DFT results

Formula  Symmetry  Case  Theory  Remark  Result  experimental value
SrCaSn2O6  Fm-3m  -  DFT (PBE)  -  electron effective mass 0.19 m_e  -
TaPtTe4  P2/m  -  PBE+D3(BJ)  -  density of states within about 0.2 eV of the Fermi level 0.607 states/eV per atom  -
Na2ZnV2O7  P-421m  -  PBE+U  -  magnetic moment 0.00 μB/atom  -
PdCoNi  P-6m2  -  EAM (force field)  -  volume 12.6 Å³/atom  -
BaAl2HfO6  Imm2  -  SevenNet-0 (machine-learned potential)  -  lowest optical phonon at the zone centre (negative if imaginary) -183.5 cm⁻¹  -
Pb2SnZrO6  Fm-3m  -  r2SCAN meta-GGA  -  density 8.578 g/cm³; mean distance to the nearest neighbour 2.218 Å; lattice constant a 8.232 Å; mean distance from the Sn site to its 6 nearest neighbours 2.041 Å  -
Mg2Cd2SeTe3  C2  -  DFT (PBE)  -  computed smallest direct gap 1.447 eV  -
InN  -  -  DFT (PBEsol)  -  volume 15.5 Å³/atom  volume 15.39 Å³/atom (diffraction)
HfTaAlC  P-3m1  -  DFT (PBE)  -  formation energy -0.64 eV/atom  -
AlB3N4  Imm2  at 6 gigapascals  HSE06@PBE  -  computed smallest direct gap 3.696 eV  -
tetragonal ZrO2  -  at 6 gigapascals  r2SCAN meta-GGA  -  computed smallest direct gap 4.744 eV  ZrO2 (tetragonal, P42/nmc): smallest direct gap 5.87 eV (film, nanostructure, 5 nm layers in Al2O3 nanolaminate, Al2O3 absorption subtracted, optical transmission and reflection)
Bi2O2Se  R3m  with the lattice vectors of Bi2O2Te  rev-vdW-DF2  -  mean distance to the nearest neighbour 2.544 Å; mean distance from the Se site to its 3 nearest neighbours 2.831 Å  -
NiAg  P-6m2  -  PET-OMat-S (machine-learned potential)  -  volume 14.3 Å³/atom  -
Ni4B3  C2/c  biaxially strained by -2% in the (100) plane  DFT (PBE)  -  lattice constant a 6.486 Å; lattice constant b 4.798 Å; lattice constant c 7.690 Å; density 7.600 g/cm³; mean distance to the nearest neighbour 1.966 Å; shortest distance from B to its first shell of neighbours 1.865 Å  Ni4B3 (C2/c): a = 6.428, b = 4.88, c = 7.819 Å (crystal structure refinement, on the paper's own axes); unstrained Ni4B3 (monoclinic, C2/c): density 7.43 g/cm³ (theoretical density)
CdZnS2  P-4m2  -  DFT-LDA  -  volume 21.1 Å³/atom  -
InGa3B4O12  R32  -1.6% biaxial strain in the (0001) plane  HSE06@PBE  -  computed band gap 4.24 eV  -
tetragonal CsAuI3  -  biaxially strained by -1.2% in the (100) plane  HSE06@PBE  -  computed smallest direct gap 1.162 eV  unstrained CsAuI3 (I4/mmm): band gap 1.06 eV (powder, optical absorption edge)
Fe2CoNi  P-6m2  biaxially strained by +2% in the (11-20) plane  PET-OMat-S (machine-learned potential)  doubtful  volume 10.7 Å³/atom  -
Y6TaNbO14  C2/m  +1.5% biaxial strain in the (010) plane, other dimensions held  DFT (PBE)  -  hole mass (harmonic mean over directions) 1.719 m_e; energy relative to the unstrained cell 6.714 meV/atom; mean in-plane stress, positive in tension 5.522 GPa  -
C3Si2  R3m  -  revPBE  -  electron effective mass 0.41 m_e  -
Cs2HfZrBr6  P-3m1  -  PET-OMat-S (machine-learned potential)  -  shear modulus (Hill average) 8.04 GPa; Young's modulus (Hill average) 20.39 GPa; elastic constant C11 17.82 GPa; elastic constant C12 7.31 GPa; elastic constant C13 9.69 GPa; elastic constant C33 61.80 GPa  -
SiGe  Cm  biaxially strained by -0.8% in the (010) plane  GFN1-xTB (tight binding)  -  lowest optical phonon at the zone centre (negative if imaginary) 75.06 cm⁻¹  -
TaNbP2  Imm2  +0.8% biaxial strain in the (001) plane  DFT (PBE)  -  lowest optical phonon at the zone centre (negative if imaginary) 153.3 cm⁻¹  -
InB2N3  -  two-dimensional (2D) nanosheet, +3% in-plane uniaxial strain perpendicular to the shortest lattice vector  PET-OMAD-S (machine-learned potential)  -  energy relative to the unstrained cell 16.24 meV/atom; uniaxial stress, positive in tension 4.932 N/m  -